First-principles data

With r²SCAN+rVV10, we obtain for Y<sub>2</sub>Ni<sub>5</sub>Si<sub>2</sub> (P4/mmm, no. 123) a calculated band gap of 0.00 eV. With HSE06, we obtain for ordered Hg<sub>0.75</sub>Zn<sub>0.25</sub>Se (Amm2, no. 38) (+1.5% isotropic strain within the (100) plane) a calculated band gap of 0.19 eV. With HSE06+D3, we obtain for CIN (P4/nmm, no. 129) (cell parameters taken from CBrN) a calculated band gap of 5.31 eV. With HSE06, we obtain for PdCoO<sub>2</sub> delafossite a calculated band gap of 0.00 eV. Experiment gives it a band gap of 0 eV (a metal, no gap). With HSE03, we obtain for Sr<sub>2</sub>InBi<sub>5</sub> (I4/mmm, no. 139) (I4/mmm before relaxation) a calculated band gap of 0.00 eV. Calculations on layered LiCrO<sub>2</sub> (R-3m, no. 166) (ferromagnetic (0001) planes stacked antiferromagnetically) with PBEsol+U yield a calculated band gap of 3.20 eV. With r2SCAN, we obtain for Cr<sub>2</sub>Ni<sub>3</sub> (I4/mmm, no. 139) a calculated band gap of 0.00 eV. Calculations on C<sub>10</sub>H<sub>8</sub>As<sub>3</sub>O<sub>6</sub>Ta (C2, no. 5) with PBEsol yield a calculated band gap of 1.64 eV. Calculations on Rh<sub>7</sub>Au<sub>2</sub> (P-31m, no. 162) with HSE12s yield a calculated band gap of 0.00 eV. Calculations on Pb<sub>7</sub>S<sub>3</sub>Se<sub>3</sub>Te (R3m, no. 160) (+1% isotropic strain within the (0001) plane) with PBEsol yield a calculated band gap of 0.18 eV. With HSE06+D3, we obtain for CH<sub>4</sub>N<sub>2</sub>Te (P2<sub>1</sub>2<sub>1</sub>2, no. 18) (at 0.5 gigapascals) a calculated band gap of 2.92 eV. Calculations on InGa5BN7 (R3m) with evGW0@r²SCAN yield a calculated band gap of 1.71 eV. With AM05, we obtain for TaV<sub>5</sub>C<sub>4</sub> (P4/m, no. 83) a calculated band gap of 0.00 eV. With r²SCAN+rVV10, we obtain for alpha-SnSe (Pnma, no. 62) (shear strain of +1.2% between the [100] and [010] directions) a calculated band gap of 0.89 eV. Measurements on unstrained SnSe (Pnma) find a band gap of 0.9 eV (indirect). With PBEsol, we obtain for Ge<sub>6</sub>Si<sub>5</sub>C<sub>3</sub> (Cm, no. 8) (+1% [001] uniaxial strain) a calculated band gap of 0.00 eV. With HSE06, we obtain for B<sub>7</sub>N<sub>4</sub>P<sub>3</sub> (I-4m2, no. 119) a calculated band gap of 1.54 eV.